Calculated properties

NiSc [Pm-3m, No. 221] by DFT (PBE) -> formation energy from the elements -0.5 eV/atom; vs expt.: formation enthalpy -89.3 kJ/mol (give or take 0.024, by direct synthesis calorimetry)
Sn3O4 [C2/m] by optB86b-vdW -> formation energy from the elements -1.5 eV/atom
Ni₂SrGe [Cmcm, No. 63] by r2SCAN meta-GGA -> formation energy from the elements -0.4 eV/atom
Nb₅KO₁₃ [Pbcm, No. 57] by r2SCAN meta-GGA -> formation energy from the elements -2.9 eV/atom
FeNiSb4 [P2/m] by r2SCAN meta-GGA -> formation energy from the elements -0.1 eV/atom
Sc2MgTl [Fm-3m] by DFT (PBEsol) -> formation energy from the elements -0.2 eV/atom
Sc₂Se₃ [R-3, No. 148] by r2SCAN meta-GGA -> formation energy from the elements -2.0 eV/atom
LiBH4 [I-4] by r2SCAN meta-GGA -> formation energy from the elements -0.3 eV/atom; vs expt.: LiBH4 (orthorhombic, Pnma): formation enthalpy -191 kJ/mol
AlInAs₂ [R3m, No. 160] by r2SCAN+rVV10 -> formation energy from the elements -0.5 eV/atom
Hf₂BCl₂ [R-3m, No. 166] by r2SCAN+rVV10 -> formation energy from the elements -1.6 eV/atom
CdNaSb₃ [Cmc2₁, No. 36] by r2SCAN+rVV10 -> formation energy from the elements -0.1 eV/atom
GeCl₃ [R-3, No. 148] by r2SCAN+D4 -> formation energy from the elements -1.1 eV/atom
Sc₄S₅ [I4/m, No. 87] by r2SCAN meta-GGA -> formation energy from the elements -2.2 eV/atom
ScCl [R-3m, No. 166] by r2SCAN+rVV10 -> formation energy from the elements -1.7 eV/atom
elpasolite ScNaRb₂F₆ by r2SCAN+rVV10 -> formation energy from the elements -3.6 eV/atom
PbSi₂O₆ [C2, No. 5] by r2SCAN meta-GGA -> formation energy from the elements -2.2 eV/atom
Br₅Cl [C2, No. 5] by r2SCAN+D4 -> formation energy from the elements 0.0 eV/atom
AuKF₆ [R-3, No. 148] by r2SCAN meta-GGA -> formation energy from the elements -1.7 eV/atom
Cd₂LaSbO₆ [R3, No. 146] by r2SCAN meta-GGA -> formation energy from the elements -2.0 eV/atom
MoCoN₂ [R3m, No. 160] by r2SCAN meta-GGA -> formation energy from the elements -0.3 eV/atom
In₃AuYb₃Ge₂ [P-62m, No. 189] by r2SCAN meta-GGA -> formation energy from the elements -0.7 eV/atom
AgGaSe₂O₆ [P-3m1, No. 164] by r2SCAN meta-GGA -> formation energy from the elements -1.0 eV/atom
YTe₂ [P4/nmm, No. 129] by vdW-DF-cx -> formation energy from the elements -1.2 eV/atom
Mo₂RbSbO₈ [P2/c, No. 13] by r2SCAN meta-GGA -> formation energy from the elements -2.0 eV/atom
BaIr2AsP [P31] by r2SCAN meta-GGA -> formation energy from the elements -0.9 eV/atom
PtSiS [Pmn21] by r2SCAN meta-GGA -> formation energy from the elements -0.8 eV/atom
karrooite (Ti₂MgO₅) by r2SCAN meta-GGA -> formation energy from the elements -3.3 eV/atom; vs expt.: formation enthalpy -2509 kJ/mol (298 K, NIST-JANAF thermochemical tables)
TlSb2 [Imma] by r2SCAN meta-GGA -> formation energy from the elements 0.1 eV/atom
ScTlBr₂F₂ [P4/mmm, No. 123] by r2SCAN meta-GGA -> formation energy from the elements -2.7 eV/atom
Sn₂Zn₁₉PbS₁₉ [P3m1, No. 156] by r2SCAN meta-GGA -> formation energy from the elements -0.9 eV/atom
HgBiCsSe₃ [Cmcm, No. 63] by r2SCAN+rVV10 -> formation energy from the elements -0.7 eV/atom
Al₃RhTh₃Si₂ [P-62m, No. 189] by r2SCAN meta-GGA -> formation energy from the elements -0.7 eV/atom